Compound & Symmetry & Case & Method & Remark & Result & lab value \\
\hline
SrPbMgO₂ICl & Cm, no. 8 & - & HSE06 & - & lowest optical phonon at the zone centre (negative if imaginary) 50.94 cm⁻¹ & - \\
Ga4Te5S & Cm & - & HSE06 & doubtful: it includes the strain energy of another functional's geometry & energy of mixing from Ga2S3 and Ga2Te3 in the I41md structure -0.763 meV/atom & - \\
Mg₂SnO₄ & C2/m, no. 12 & - & PBEsol & - & static permittivity 8.5 & Mg2SnO4 (alloy, Fd-3m): static permittivity = 7.6 (microwave cavity) \\
Na2HfCl4Br2 & I4/m & - & r²SCAN & - & volume 29.1 Å³/atom & - \\
L12 Pt₃Sn & - & +2% biaxial strain in the (001) plane & PBEsol & - & density of states within about 0.2 eV of the Fermi level 0.283 states/eV per atom; mean Fermi velocity 3.360 10⁵ m/s; energy relative to the unstrained cell 9.156 meV/atom; mean in-plane stress, positive in tension 4.321 GPa & - \\
Ga₂SeTe₂ & Imm2, no. 44 & - & PBEsol & - & volume 28.9 Å³/atom & - \\
PtPd₂Cu & P4/mmm, no. 123 & - & PBEsol+SOC & - & density of states within about 0.2 eV of the Fermi level 0.990 states/eV per atom; mean Fermi velocity 3.588 10⁵ m/s & - \\
Sc3Y2Al2N7 & R-3m & - & PBEsol & doubtful: the gap is so narrow that the bands may be crossed or inverted & computed smallest direct gap 0.984 eV & - \\
AuRhO2 & P63/mmc & - & HSE12s & without LO-TO splitting & top optical phonon 715 cm-1 & - \\
PtPdAl₂ & Fm3̄m, no. 225 & - & revTPSS & - & volume 14.2 Å³/atom & - \\
InAlB₂P₄ & Pmm2, no. 25 & - & PET-OMat-S (machine-learned potential) & - & bulk modulus 100 GPa & - \\
CdY₂ScN & P4/mmm, no. 123 & on the lattice of MgY2ScN & HSE06 & - & density of states within about 0.2 eV of the Fermi level 0.475 states/eV per atom & - \\
CdSiN₂ & I4̄2d, no. 122 & - & r²SCAN & - & lowest optical phonon at the zone centre (negative if imaginary) 127.1 cm⁻¹; mean lattice thermal conductivity at 300 K 24.68 W/(m K); lattice thermal conductivity across the c axis at 300 K 25.20 W/(m K); lattice thermal conductivity along the c axis at 300 K 23.66 W/(m K); mean lattice thermal conductivity at 300 K with a single isotope of each element 26.22 W/(m K) & - \\
MoW₃ & Immm, no. 71 & - & PBEsol & - & volume 15.6 Å³/atom & - \\
CuNb₂Sb₃ & P4̄m2, no. 115 & - & PBEsol & - & lowest optical phonon at the zone centre (negative if imaginary) 91.67 cm⁻¹ & - \\
La₂RhSe & R3̄m, no. 166 & - & SOGGA & - & volume 26.2 Å³/atom & - \\